formula, space group, method, remark, volume [Å³ per atom], experimental value
CaAuMg2Ga, Fmm2, r²SCAN+SOC, -, 22, -
Sc3InAl2N6, Cm, MACE-MPA-0 (machine-learned potential), -, 13, -
Zr4TiZn, Cmmm, DFT (PBEsol), -, 20, -
Sr₂TeS, P4/mmm, MACE-MPA-0 (machine-learned potential), -, 33, -
Y₅Sc₄Rh₄, I4/m, DFT (PBEsol), -, 22, -
Be₂ZnCdSi₄P₈, C2, PET-OMat-S (machine-learned potential), -, 19, -
La₂YCu₃O₆, C2/m, SevenNet-0 (machine-learned potential), -, 17, -
Y₄TeS₄, P-1, MACE-MPA-0 (machine-learned potential), -, 26, -
Sc₄Cu₅Ag, Amm2, hybrid DFT (HSE06), -, 17, -
L12 CrNi3, Pm-3m, OFR2, -, 11, -
Ti₈Co₅Ir₃, I4/mmm, PET-OMat-S (machine-learned potential), -, 14, -
Pd2InAl, P4/mmm, DFT (PBEsol), -, 16, -
chalcopyrite AgInSe2, I-42d, DFT (PBEsol), -, 27, volume 27.27 Å³/atom (diffraction)
Ta₂Ru, Fmmm, DFT (r2SCAN), -, 16, -
PdAlPb, F-43m, DFT (PBEsol), -, 21, -
L10 VIr, P4/mmm, PET-OMAD-S (machine-learned potential), -, 13, volume 13.79 Å³/atom (diffraction)
BaAu₂F₁₂, P-4m2, PET-MAD-S 1.6+D3(BJ) (machine-learned potential), -, 17, -
MgHgTe2, Pmn21, DFT (PBEsol), -, 34, -
Mg₂Cu₃P, P6₃/mmc, PET-OMat-S (machine-learned potential), -, 14, -
ScGaAl₈N₁₀, C2/m, hybrid DFT (HSE06), -, 9, -
SrNiH₆, R-3m, MACE-MPA-0+D3(BJ) (machine-learned potential), -, 9, -
SiGe₃S₄Se₄, P1, r²SCAN+D3(BJ), -, 26, -
TaCoNiSi₃, R3m, DFT (PBEsol), -, 14, -
Sr₂Mg₂Zn₃AuGa₄, Cm, MACE-MPA-0 (machine-learned potential), -, 21, -
Mn4Pt2CuAg, C222, hybrid DFT (HSE06), not the ground state, 16, -
Al₂PAs, P4/mmm, DFT (PBEsol), -, 17, -
NiAg₃Al, Cm, MACE-MPA-0 (machine-learned potential), -, 16, -
CuNi3Sn2Sb, Cm, SevenNet-l3i5 (machine-learned potential), -, 17, -
LuPdPb, P-62m, DFT (PBEsol), -, 21, -
ScSeCl, Pmmn, PET-MAD-S 1.6+D3(BJ) (machine-learned potential), -, 25, -
Al₂SbP, P-4m2, PET-MAD-S 1.6 (machine-learned potential), -, 25, -
K₂ICl, P4/mmm, DFT (PBEsol), -, 38, -